Zr2VN3 (Immm) / GGA-PBE / magnetic moment: 0.24 μB per atom
GaP / PBE+D3(BJ) / V/N: 20.5 Å³/atom; vs measured: volume 20.24 Å³/atom (diffraction)
CuPS2 (Pnma) / optB88-vdW (remark: doubtful: it includes the strain energy of another functional's geometry) / formation energy from the elements: -0.22 eV per atom
monoclinic CuIn<sub>3</sub>Sn (Cm) / r²SCAN (remark: doubtful: the k-mesh, or the interpolation on it, may be too coarse) / near-Fermi-level density of states (DOS, window half-width ≈ 0.2 eV): 0.356 states/eV per atom
hexagonal N<sub>5</sub>Nb<sub>4</sub>Ta (P-6m2) / PET-OMAD-S (machine-learned potential) / formation energy from the elements: -1.35 eV per atom
tetragonal AuNi<sub>2</sub>Sn (P4/mmm) / PET-OMat-S (machine-learned potential) / V/N: 14.8 Å³/atom
cubic BaO<sub>3</sub>Ti (Pm-3m), on the lattice of SrTiO3 / GW (G₀W₀@LDA) / calculated energy gap: 3.32 eV; vs measured: unstrained BaO3Ti (Pm-3m): band gap 3.41 eV (thermal gap from high-temperature equilibrium conductivity (above 600 C), conductivity minimum vs PO2)
trigonal C<sub>6</sub>Si<sub>5</sub>Sn (P3m1), +1% uniaxial strain along [0001] / GGA-PBE / unit cell dimension a: 3.174 Å / cell parameter along the c axis: 15.83 Å / volumetric mass density: 3.982 g/cm^3 / mean distance to the closest neighbouring atom: 1.919 Å / minimum first-shell distance around Sn: 2.065 Å / maximum first-shell bond length around tin: 2.235 Å
GeSSe, two-dimensional crystal / PW91 (remark: doubtful) / IP: 5.73 eV
Mg3P2 (Pn-3m), +1.5% biaxial strain in the (111) plane, other dimensions held / GGA-PBE / mean distance to the closest neighbouring atom: 2.620 Å / minimum first-shell distance around P: 2.618 Å / maximum first-shell bond length around phosphorus: 2.644 Å
rhombohedral Al<sub>3</sub>GaO<sub>6</sub> (R-3), R-3 order with 29% unlike pairs / GGA-PBEsol / formation energy from the elements: -2.85 eV per atom
monoclinic AuBiO<sub>8</sub>Te<sub>2</sub> (P2) / GGA-PBE (remark: doubtful: the cell's symmetry or starting geometry may have kept it from a lower structure) / calculated smallest direct gap: 1.060 eV